* Ba2ZrSnO6 (space group P4/mmm), neutral vacant Zr site, supercell size: 40 atoms, reference: pure elements: DFT (PBE) defect formation enthalpy ΔHf 15.65 eV
* monoclinic Li2CO3: DFT (PBEsol) formation energy -1.98 eV atom⁻¹; vs experiment: formation enthalpy = -1200 kJ/mol (thermochemical compilation)
* ordered WSe1.5S0.5 (space group Cm), freestanding sheet, 2 layers thick: PBE+D3(BJ) (remark: doubtful) electron affinity (EA) 4.07 eV
* AlGaO3 (space group R-3): HSE06@PBE computed E_gap 5.24 eV; vs experiment: AlGaO3 (alloy, R-3c): band gap = 6.45 eV (film, XPS energy-loss onset)
* LiBeBO3 (space group P-1), (010) slab, 4.0 Å thick layer: DFT (PBE) valence band maximum below the vacuum level 5.44 eV
* Rb2Pd3Se4 (space group Fddd), (010) slab, 11.1 Å thick layer: r2SCAN meta-GGA workfunction 4.23 eV
* chalcopyrite BeSiN2 (space group I-42d): DFT (PBE) V/N 8.6 Å³/atom; vs experiment: BeSiN2 (Pna21): volume = 8.36 Å³/atom (diffraction)
* TiSiGe (space group P2/c): DFT (PBEsol) near-Fermi-level density of states (DOS, window half-width ≈ 0.4 eV) 0.355 states/eV per atom